DFT results

Mn2Fe5Co [I4mm], (100) surface, 9.8 Å film
functional: HSE06
remark: doubtful: it includes the strain energy of another functional's geometry
surface energy: 1.71 J/m2

W6Mo(101) surface [I4/mmm], 9.4 Å film
functional: WC
remark: doubtful: it includes the strain energy of another functional's geometry
surface energy: 4.30 J/m2

K2PdF3Br(010) surface [Amm2], 19.8 Å film
functional: SevenNet-l3i5 (machine-learned potential)
surface energy: 0.31 J/m2

InGa2P2Sb(010) surface [Cm], 6.2 Å film
functional: PBEsol
surface energy: 0.69 J/m2

ZnGaAsS(11-20) surface [R3m], 17.6 Å film
functional: PBEsol
surface energy: 0.56 J/m2

PbSe [P63/mmc], (11-20) surface, 4.2 Å film
functional: PET-OMAD-S (machine-learned potential)
surface energy: 0.28 J/m2

Rh2In3(0001) surface [P-3m1], 21.9 Å film
functional: r²SCAN+SOC
surface energy: 1.01 J/m2

NbPt2(110) surface [I4/mmm], 11.9 Å film
functional: rVV10
remark: doubtful: it includes the strain energy of another functional's geometry
surface energy: 1.91 J/m2

MgPtSn(10-10) surface [P-62m], 4.3 Å film
functional: PBEsol
remark: doubtful: this method may have relaxed the cell to another structure than the given one
surface energy: 1.15 J/m2

NaCa3Bi2H(100) surface [Immm], 9.2 Å film
functional: LDA
remark: doubtful: it includes the strain energy of another functional's geometry
surface energy: 0.88 J/m2

YbBr2(110) surface [Pnnm], 9.3 Å film
functional: r2SCAN
surface energy: 0.24 J/m2

Ba2LaRhO6(110) surface [Fm-3m], 9.0 Å film
functional: PBEsol
surface energy: 1.11 J/m2

IrPTe(001) surface [P213], 12.0 Å film
functional: HSE06
surface energy: 1.29 J/m2

In2Sn(001) surface [C2/m], 13.0 Å film
functional: BEEF-vdW
remark: doubtful: it includes the strain energy of another functional's geometry
surface energy: 0.38 J/m2

IrInO4(110) surface [I41md], 7.0 Å film
functional: PBEsol
surface energy: 1.26 J/m2

rock-salt BaPo(110) surface, 12.5 Å film
functional: HSE06
surface energy: 0.50 J/m2

SrCa2Te3 [P-3m1], (11-20) surface, 13.6 Å film
functional: HSE06
surface energy: 0.62 J/m2

NbW(010) surface [Cmmm], 6.8 Å film
functional: r2SCAN
surface energy: 2.93 J/m2

Mg2SnSiAs4(100) surface [I-4], 12.0 Å film
functional: LDA
remark: doubtful: it includes the strain energy of another functional's geometry
surface energy: 0.86 J/m2

Fe3Co2Pt4Ni(110) surface [Pmm2], 8.6 Å film
functional: HSE12s
remark: doubtful: it includes the strain energy of another functional's geometry
surface energy: 1.59 J/m2

Au3Sn4(100) surface [C2/m], 3.8 Å film
functional: vdW-DF3-opt2
remark: doubtful: it includes the strain energy of another functional's geometry
surface energy: 0.81 J/m2

TaRh2Al [I4/mmm], (100) surface, 10.1 Å film
functional: HSEsol
remark: doubtful: it includes the strain energy of another functional's geometry
surface energy: 2.82 J/m2

Zr2Sn(100) surface [Pnma], 5.9 Å film
functional: HSE06
remark: doubtful: it includes the strain energy of another functional's geometry
surface energy: 1.63 J/m2

Co2NiAg(100) surface [I4/mmm], 5.4 Å film
functional: HSE06
remark: doubtful: it includes the strain energy of another functional's geometry
surface energy: 1.13 J/m2

Pt(110) surface [I4/mmm], 7.1 Å film
functional: WC
remark: doubtful: it includes the strain energy of another functional's geometry
surface energy: 1.77 J/m2
experiment: Pt (Fm-3m): mean surface energy = 2.49 J/m² (by extrapolating the liquid's surface tension to 0 K)

Sr2RuCuO6(100) surface [I4/m], 5.2 Å film
functional: MACE-MPA-0 (machine-learned potential)
surface energy: 0.60 J/m2

Sr2CoTcO6 [I4/m], (100) surface, 10.9 Å film
functional: PBEsol
remark: not the ground state
surface energy: 0.96 J/m2

Ni2CuAl4(11-20) surface [R-3m], 10.1 Å film
functional: LDA
remark: doubtful: it includes the strain energy of another functional's geometry
surface energy: 1.68 J/m2

BaMg2Au(11-20) surface [R3m], 7.2 Å film
functional: HISS
remark: doubtful: it includes the strain energy of another functional's geometry
surface energy: 0.58 J/m2

Sr2P(10-11) surface [R-3m], 11.2 Å film
functional: MS-B86bl
remark: doubtful: it includes the strain energy of another functional's geometry
surface energy: 0.44 J/m2

ScCuSe2 [C2/m], (100) surface, 12.5 Å film
functional: PET-OMAD-S (machine-learned potential)
surface energy: 0.30 J/m2

Ga2Te5 [I4/m], (101) surface, 15.4 Å film
functional: rSCAN
remark: doubtful: it includes the strain energy of another functional's geometry
surface energy: 0.28 J/m2